First-principles data

Crystal; Symmetry; Case; Method; Volume [Å³ per atom]; measured
monoclinic KBe4As2P; C2/m, No. 12; -; r2SCAN; 16.7; -
WRu4; I4/m; -; MACE-MPA-0 (machine-learned potential); 14.5; -
SrSnO3; Imma; at 10 GPa; rigid-ion Morse (force field); 12.6; SrSnO3 (Pnma) at ambient pressure: volume 13.07 Å³/atom (diffraction)
triclinic C4H4TlI3N2; P-1, No. 2; +0.75% uniaxial strain along [010]; rVV10; 20.3; -
monoclinic C6Cl2N2S4; P2_1/c, No. 14; +2.4% biaxial strain in the (001) plane; r²SCAN+D4; 17.4; unstrained C6Cl2N2S4 (P21/c): volume 16.90 Å³/atom (293 K, diffraction)
MgFe2B2; I4/mmm; -; r2SCAN; 10.0; -
monoclinic niobium selenide Nb2Se3; P2_1/m, No. 11; +1.2% biaxial strain in the (100) plane; GFN1-xTB (tight binding); 18.4; unstrained Nb2Se3 (P21/m): volume 20.02 Å³/atom (diffraction)
Co6Sn5Al; Cmmm; +2.4% biaxial strain in the (010) plane; MACE-MPA-0 (machine-learned potential); 14.9; -
monoclinic Y4AsP2Se; P2/m, No. 10; -; r2SCAN; 23.6; -
hexagonal zinc sulfide ZnS; P6_3mc, No. 186; -; MACE-MPA-0 (machine-learned potential); 20.2; volume 19.78 Å³/atom (16-layer polytype, diffraction)
rhombohedral MgCN2; R-3m, No. 166; -3% uniaxial strain along [0001]; vdW-DF-cx; 11.0; -
C11H20N2O3; P1; at 2 GPa; r²SCAN+D4; 7.4; C11H20N2O3 (P1) at ambient pressure: volume 8.64 Å³/atom (298 K, diffraction)
trigonal lead magnesium sulfide Pb3Mg5S8; P3m1, No. 156; -; r2SCAN; 26.6; -
trigonal SbS; P-3m1, No. 164; -0.5% biaxial strain in the (0001) plane; r²SCAN+D4; 25.9; -
cubic calcium aluminum tantalum oxide Ca2AlTaO6; Fm-3m, No. 225; -; WC; 11.3; -
chalcopyrite CdSiAs2; -; at 2 GPa; HSE06; 23.3; -
cubic LiTmNiSn intermetallic; F-43m, No. 216; -; r2SCAN; 17.1; -
cubic copper aluminum fluoride CuAlF4; P-43m, No. 215; at 6 GPa; LDA; 12.0; -
tetragonal Sc5In3 intermetallic; I4/mmm, No. 139; -; MACE-MPA-0 (machine-learned potential); 23.2; -
rhombohedral molybdenum cobalt silicide MoCo3Si4; R3, No. 146; +3% biaxial strain in the (10-10) plane; r2SCAN; 12.2; -
tetragonal lead hafnium titanium oxide Pb2HfTiO6; P4/mmm, No. 123; P4/mmm order with 33% unlike pairs; HSE06; 13.1; -
hexagonal ZnAu2Ga intermetallic; P6_3/mmc, No. 194; at 7.5 GPa; vdW-DF3-opt2; 16.6; -
trigonal barium magnesium copper arsenide Ba3Mg2Cu2As4; P-3m1, No. 164; +2% uniaxial strain along [11-20]; HSE06; 26.3; -
triclinic C3H5N9; P-1, No. 2; -1.5% biaxial strain in the (001) plane; r²SCAN+D3(BJ)-ATM; 9.5; unstrained C3H5N9 (P-1): volume 9.92 Å³/atom (150 K, diffraction)